First-principles data

PET-MAD-S 1.6 (machine-learned potential) predicts that AgIn (P-6m2) (+2.25% uniaxial strain parallel to [11-20]) has an average volume per atom of 20.7 Å³/atom. SevenNet-l3i5 (machine-learned potential) predicts that wurtzite CuCl has an average volume per atom of 19.7 Å³/atom. When CuCl (P63mc) is measured, the volume is 21.25 Å³/atom (diffraction). PET-OMat-S (machine-learned potential) predicts that NbRu (P4/mmm) has an average volume per atom of 16.1 Å³/atom. Experimentally, it has a volume of 15.88 Å³/atom (diffraction). GGA-PBE gives Pt8Ge3Si5 (Pm) ((001)-plane biaxial strain: +0.5%) an average volume per atom of 16.0 Å³/atom. WC gives InAlO3 (Pm-3m) an average volume per atom of 10.0 Å³/atom. PET-OMAD-S+D3(BJ) (machine-learned potential) predicts that SrBaZr2O6 (P4/mmm) (-0.75% uniaxial strain parallel to [100]) has an average volume per atom of 14.0 Å³/atom. GGA-PBEsol predicts that TiTaAl6 (Cmmm) has an average volume per atom of 15.6 Å³/atom. SevenNet-0 (machine-learned potential) predicts that TaNbSi2 (R-3m) has an average volume per atom of 16.7 Å³/atom.